DFT results

crystal & symmetry & case & observed & theory & remark & result \\
\hline
KNaCd2BiAs & Imm2 & - & - & r²SCAN & - & Γ-point frequency of the computational cell's topmost phonon branch 170.3 cm^-1; ΔE_mix vs. P4mm KNaCd2Bi2 and P4mm KNaCd2As2 15.23 meV atom⁻¹ \\
tetragonal In2 Pt1 Sc3 & P4/mmm & - & - & MACE-MPA-0 (machine-learned potential) & - & elastic constant C44 51.86 GPa; Poisson's ratio (Voigt–Reuss–Hill average) 0.319; polycrystalline longitudinal elastic wave velocity vl 3.882 km/s; polycrystalline transverse sound velocity 2.003 km/s; Debye temperature from elastic constants 241.3 K \\
orthorhombic stannous sulfide & Pnma & at 1 GPa & SnS (orthorhombic (GeS-type, Pnma)) at ambient pressure: band gap 1.16 eV (single crystal, 20 K, x-polarised optical absorption) & HSE06 & - & calculated band gap Eg 1.19 eV \\
RuRh & P-6m2 & - & - & r²SCAN & without LO-TO splitting & ω_max(Γ) 242 cm^-1 \\
InVO4 & Pnc2 & - & - & HSE06 & - & calculated band gap Eg 3.69 eV \\
orthorhombic Al5 Ta1 Ti2 & Pmm2 & - & - & MS-B86bl & - & cell volume per atom 16.1 Å3/atom \\
hexagonal F6 In1 Th1 Tl1 & P-6 & - & - & PET-OMat-S (machine-learned potential) & without LO-TO splitting & ω_max(Γ) 425 cm^-1 \\
wurtzite cadmium(II) selenide & P63mc & -2% biaxial strain in the (10-10) plane & - & LDA & - & lowest zone-center optical phonon frequency (negative if imaginary) 29.39 cm^-1 \\
tetragonal As2 Ca1 Co1 Ru1 & I-4m2 & - & - & PBEsol & - & bulk resistivity at room temperature 49.8 μΩ cm \\
orthorhombic As1 Sc4 Se3 & Cmmm & +3% biaxial strain in the (001) plane & - & PBEsol & without LO-TO splitting & ω_max(Γ) 261 cm^-1 \\
hexagonal Ni1 Sn1 & P63/mmc & -1.5% uniaxial strain along [0001] & - & r²SCAN+SOC & - & density of electronic states g(E) within roughly 0.2 eV on either side of the Fermi level 0.485 states/eV per atom; mean Fermi velocity ⟨vF⟩ 7.561 10⁵ m/s \\
tetragonal As1 Be2 P1 Sr1 & I4mm & - & - & PBEsol & - & E_form -0.68 eV atom⁻¹ \\
rhombohedral Ag1 Ca1 I1 Se1 & R-3m & - & - & r²SCAN+D3(BJ) & without LO-TO splitting & ω_max(Γ) 240 cm^-1 \\
monoclinic F2 Ir2 S1 Se1 & Pm & - & - & HSE06+D3 & - & volumetric mass density 8.822 g cm⁻³; avg. NN distance rNN 2.268 Å; average distance from S to its 3 nearest neighbors 2.242 Å; average distance from Se to its 3 nearest neighbors 2.357 Å \\
orthorhombic F1 Sc1 Se1 & Cmcm & - & - & PBEsol & - & low-frequency dielectric constant 19.2 \\
K2SeS & P63mc & +4.5% biaxial strain in the (0001) plane & - & r²SCAN+D3(BJ)-ATM & - & cell volume per atom 32.7 Å3/atom \\